DFT results

Li4Zn4AsP3 (space group P-43m) by HSEsol → theoretical band gap 1.4 eV
hexagonal LaCl3 (space group P63/m), neutral Cl vacancy, 24-atom cell by r2SCAN meta-GGA → mean outward shift of the defect site's first shell of neighbours -0.036 Å, largest shift of a host atom 0.143 Å
rhombohedral Al2GaIn2As5 (space group R3m, no. 160), (11-20) face, slab thickness = 8.3 Å by AM05 → electron affinity 3.8 eV
tetragonal AlTh2 (space group I4/mcm, no. 140) by r2SCAN meta-GGA → lattice constant a 7.722 Å, lattice constant c 5.683 Å, density 9.625 g/cm³, mean distance to the nearest neighbour 3.106 Å, shortest distance between two atoms 2.842 Å; vs observed: a = 7.618 Å, density = 9.61 g/cm³ (CuAl2 type (C16))
monoclinic Zr8SiCN6 (space group C2/m, no. 12) by AM05 (remark: doubtful: the cell and its end members may not have kept one structure) → energy of mixing from Zr4CN3 and Zr4SiN3 in the P2/m structure 45.41 meV/atom
LiTiO2 (space group P4/mmm), (110) surface, 4.2 Å film by DFT (PBE) → mean distance to the nearest neighbour 1.988 Å, distance between the film's outermost nuclei 2.314 Å, shortest distance between two atoms 1.979 Å
orthorhombic tantalum pentoxide (space group Pbam, no. 55) by r2SCAN meta-GGA → lattice constant a 5.633 Å, lattice constant b 12.04 Å, lattice constant c 3.569 Å, density 6.063 g/cm³, mean distance to the nearest neighbour 1.863 Å, mean distance from Ta to its 5 nearest neighbours 1.927 Å; vs observed: Ta2O5 (phase not stated): density = 8.02 g/cm³
orthorhombic tin monoxide (space group Pmn21, no. 31), ultrathin sheet, N = 2 layers by PBE+D3 → electron affinity 3.0 eV; vs observed: SnO (P4/nmm): electron affinity = 3.8 eV (printed film about 4 nm thick, UPS)